Computed values

compound  space group  case  functional  remark  result  observed
Ga5N2P2As  Cm, No. 8  -  GGA-PBE  -  density 4.951 g/cm³; mean distance to the nearest neighbour 2.124 Å; lattice constant a 19.02 Å; lattice constant b 3.659 Å; lattice constant c 5.141 Å; β of the conventional cell 105.6 °  -
TiGeSiO6  P2  -  r²SCAN  -  lattice constant a 5.275 Å; lattice constant b 5.931 Å; lattice constant c 5.422 Å; density 2.714 g/cm³; mean distance to the nearest neighbour 1.676 Å; β of the conventional cell 118.1 °  -
wurtzite AlAs  P6_3mc, No. 186  under biaxial strain of +3% in the (0001) plane  GW (G0W0 from LDA)  -  calculated smallest direct gap 1.579 eV  unstrained AlAs (phase not stated): smallest direct gap 3.1 eV (2 K)
Pb2MgSe2Te  P-3m1  -  GGA-PBEsol  -  mean electron effective mass 0.20 electron masses  -
LaY3Mn4O12  P-42m, No. 111  -  PBE+U  -  largest spin moment on one atom 3.950 μB  -
Sb2S3  -  sheet  HSE06  -  ionization potential 6.0 eV  -
In2Ga2AlSb5  C222, No. 21  -  r²SCAN  -  hole mass (harmonic mean over directions) 0.066 m_e; energy relative to the C2 order 0.301 meV/atom  -
Zr2VRu3Si3  Amm2, No. 38  -  GGA-PBE  -  net magnetic moment 0.2 μB per atom  -
ordered Sn0.5Si0.5O2  I4_1md, No. 109  under biaxial strain of +2.4% in the (001) plane  GGA-PBEsol  -  hole mass (harmonic mean over directions) 1.491 m_e; energy relative to the unstrained cell 10.44 meV/atom; mean in-plane stress, positive in tension 6.950 GPa  -
α-MnTe  -  -  GGA-PBE  -  volume 24 Å³ per atom  volume 25.20 Å³/atom (diffraction)
ordered Ta0.5Nb0.5O2  Cmmm, No. 65  -  LDA  -  density of states within about 0.2 eV of the Fermi level 0.495 states/eV per atom  -
GaFeO3  Pm-3m, No. 221  -  GGA-PBE  -  density 5.542 g/cm³; mean distance to the nearest neighbour 2.021 Å; lattice constant a 3.733 Å; mean distance from the Ga site to its 12 nearest neighbours 2.639 Å  GaFeO3 (Pna21): density 5330 kg/m³
HfZrTi2Se8  C222, No. 21  under biaxial strain of -2.25% in the (010) plane  PET-OMat-S+D3(BJ) (machine-learned potential)  -  volume 23 Å³ per atom  -
Ga2Al2SnO8  C2/m, No. 12  -  r²SCAN  -  shortest distance from Ga to its first shell of neighbours 1.925 Å; longest distance from Ga to its first shell of neighbours 2.077 Å  -
Li2CdSnS4  Pmn2_1, No. 31  under biaxial strain of -1.5% in the (010) plane  r²SCAN  -  volume 22 Å³ per atom  unstrained Li2CdSnS4 (Pmn21): volume 22.48 Å³/atom (296 K, diffraction)
Mg7PbSe6Te2  Amm2, No. 38  ε_[001] = -1.2%, uniaxial  GGA-PBEsol  -  lattice constant a 4.352 Å; lattice constant b 17.55 Å; lattice constant c 12.22 Å; density 3.935 g/cm³; mean distance to the nearest neighbour 2.615 Å; shortest distance from Se to its first shell of neighbours 2.549 Å  -
Sc5Cr2B2C5  Cmmm, No. 65  -  GGA-PBE  -  net magnetic moment 0.0 μB per atom  -
ZrNb4AlN6  P3m1, No. 156  -  PET-OMat-S (machine-learned potential)  -  bulk modulus 263 GPa  -
V2MnCoBi2  R3m, No. 160  -  MACE-MPA-0 (machine-learned potential)  -  lowest optical phonon at the zone centre (negative if imaginary) 67.60 cm⁻¹  -
ordered Ta0.5Nb0.5C  Imm2, No. 44  at the lattice parameters of TaMoC2  GGA-PBEsol  -  density of states within about 0.2 eV of the Fermi level 0.739 states/eV per atom; mean Fermi velocity 3.581 10⁵ m/s  -
ZrTi3Si4  P21/m  +1.5% uniaxial strain along [010]  PET-MAD-S 1.6 (machine-learned potential)  -  volume 16 Å³ per atom  -
SbB5N6  P3m1, No. 156  -  PBE+D3(BJ)  -  volume 11 Å³ per atom  -
Ba2SrO3  P-3m1, No. 164  -  GGA-PBE  -  shear modulus (Hill average) 41.42 GPa; Young's modulus (Hill average) 104.4 GPa; elastic constant C11 125.2 GPa; elastic constant C12 45.38 GPa; elastic constant C13 45.39 GPa  -
SiO2  P6222  +0.8% biaxial strain in the (11-20) plane  GGA-PBE  -  volume 14 Å³ per atom  unstrained SiO2 (P6222): volume 13.23 Å³/atom (diffraction)
SnO  -  2D sheet, biaxially strained in plane by +0.8%  GGA-PBEsol  -  electron affinity 3.0 eV  -
AuCoSe2  Amm2, No. 38  -  SevenNet-0 (machine-learned potential)  doubtful: it relaxed to a cell whose proportions differ from the given one's by over 8%  lowest optical phonon at the zone centre (negative if imaginary) -81.43 cm⁻¹  -
Sn2SiC  Pmm2, No. 25  -  r²SCAN  -  density of states within about 0.2 eV of the Fermi level 0.426 states/eV per atom; mean Fermi velocity 6.548 10⁵ m/s  -
Cs2CuBiF6  Fm-3m, No. 225  -  GGA-PBEsol  -  lowest optical phonon at the zone centre (negative if imaginary) 66.74 cm⁻¹  -
TaVMo2O11  R3m, No. 160  at the lattice parameters of TaNbMo2O11  GGA-PBE  -  calculated smallest direct gap 1.241 eV  -
Ag6Al5GaO12  P-31m  -  MACE-MPA-0 (machine-learned potential)  without LO-TO splitting  highest zone-center phonon frequency 670 cm⁻¹  -
MoIrGe2  P2_1, No. 4  under biaxial strain of -0.8% in the (001) plane  r²SCAN  -  longest distance from Mo to its first shell of neighbours 3.114 Å  -
AgInAu2Sn  P3m1, No. 156  under 6 GPa pressure  revPBE  -  volume 22 Å³ per atom  -